Computed values

Formula, Symmetry, Case, Method, Remark, Calculated energy gap [eV], experimental value
wurtzite AlP, "P6_3mc, #186", -, HSE06@PBE, -, 2.69, AlP (F-43m): band gap 2.4 eV (300 K)
K3LiO2 (potassium lithium oxide), "Pn-3m, #224", -, DFT-HSE06, -, 2.96, -
CSi3, "P3m1, #156", +1% isotropic strain within the (0001) plane, r2SCAN+rVV10, -, 0.00, -
zircon-type LuPO4, "I4_1/amd, #141", -, PBE+D3, -, 5.86, band gap 8.3 eV
TiSiC2, P63mc, on the lattice of HfSiC2, GW (G₀W₀@PBE), -, 1.65, -
BAlN2, "P-4m2, #115", -, GW (G₀W₀@PBE), -, 4.52, -
Na3Cl2F, "I4/mmm, #139", -, GW (G₀W₀@PBE), -, 8.18, -
BVO4, "I-4, #82", under an applied pressure of 6 GPa, DFT-r2SCAN, -, 3.15, -
Li16Nb2N8O, "R-3, #148", -, HSE06@PBE, -, 4.58, -
InGa2AlP4 (indium gallium aluminum phosphide), "Amm2, #38", -2% isotropic strain within the (100) plane, GW (G₀W₀@PBE), -, 1.79, -
HfZrTi2O8 (hafnium zirconium titanium oxide), "Pm, #6", -, DFT-PBEsol, -, 3.37, -
Ba2CaPb3O9 (barium calcium lead oxide), "P-3m1, #164", -, DFT (LDA), -, 0.00, -
Sn3Si2C3, "Pm, #6", -, DFT-PBEsol, -, 0.00, -
ScInN2 (scandium indium nitride), "P3m1, #156", -, DFT-PBE, -, 1.11, -
Ga3AlO6, Cm, +2.4% uniaxial strain along [100], HSE06@PBE, -, 4.41, "Al0.5Ga1.5O3 (alloy, monoclinic beta, C2/m): band gap 5.15 eV (film, XPS energy loss onset)"
GaN (gallium nitride), -, -, DFT (LDA), -, 2.09, "band gap 3.39 eV (wurtzite, 298 K)"
NaCuI2 (sodium copper iodide), "R-3m, #166", -, DFT-HSE06, -, 2.99, -
tetragonal BaTiO3, -, "+2.4% biaxial strain parallel to (100), zero out-of-plane strain", DFT-PBE, -, 1.84, "unstrained BaTiO3 (tetragonal, P4mm): band gap 3.2 eV"
SnZrSe3Te, P21/m, -, PBE+D3(BJ), -, 0.00, -
TiSn2S3Se3, "P3m1, #156", +0.8% isotropic strain within the (0001) plane, r2SCAN+rVV10, -, 0.46, -
InAlP2, R3m, -, vdW-DF-cx, -, 1.16, "Al0.5In0.5P (alloy, F-43m): smallest direct gap 2.69 eV (film, 5 K)"
intermetallic CoMoRuAu, "F-43m, #216", under an applied pressure of 2 GPa, SCAN, doubtful, 0.00, -
α-HGaO2, Pnma, -, DFT-PBEsol, -, 3.59, "HGaO2 (α, Pnma): optical gap 5.27 eV (direct allowed transition, sol-gel dip-coated film on quartz, UV-VIS absorption)"
In2Sb2PAs3, Pmm2, +3.38% shear strain between [010] and [001], DFT-r2SCAN, -, 0.00, -
Mn2NCl, "P3m1, #156", -, AM05, -, 0.00, -
LuCu2Si2 (lutetium copper silicide), "I4/mmm, #139", -, DFT (LDA), -, 0.00, "band gap 0 eV (a metal, no gap)"
InGe2SbTe5, "P3m1, #156", -, HSE03, -, 0.35, -
WTiSe2Te2, "P-6m2, #187", +1.5% isotropic strain within the (0001) plane, rev-vdW-DF2, -, 0.00, -
Ta2WCN2, "Amm2, #38", +1.6% isotropic strain within the (100) plane, DFT-PBE, -, 0.00, -
MnFeNiAl, F-43m, -, DFT-HSE06, -, 0.00, -
RbYOSe, "Pmm2, #25", -, DFT-PBE, -, 0.81, -
cubic perovskite CaHfO3, -, under an applied pressure of 2 GPa, GW (G₀W₀@LDA), -, 5.32, -